PBEsol predicts that zinc-blende MgSe (F-43m) (under 1.5 GPa) has a bulk modulus of 54 GPa. Experiment gives MgSe (Fm-3m) a bulk modulus of 62.8 GPa (powder, energy-dispersive X-ray diffraction under pressure).